Within optB86b-vdW, bcc Rb is found to have a shear modulus (isotropic average) of 0.979 GPa, a polycrystalline Young's modulus E of 2.66 GPa, an isotropic Poisson's ratio of 0.357, a single-crystal elastic constant C11 of 3.5 GPa, a single-crystal elastic constant C12 of 2.9 GPa and a single-crystal elastic constant C13 of 2.9 GPa. Measurements on it find a shear modulus of 0.91 GPa (bcc, 298 K), a Young's modulus of 2.35 GPa (bcc, 298 K), a Poisson's ratio of 0.352 (Voigt-Reuss-Hill average of measured elastic constants), a C11 of 2.96 GPa (bcc) and a C12 of 2.44 GPa (single crystal, 298 K).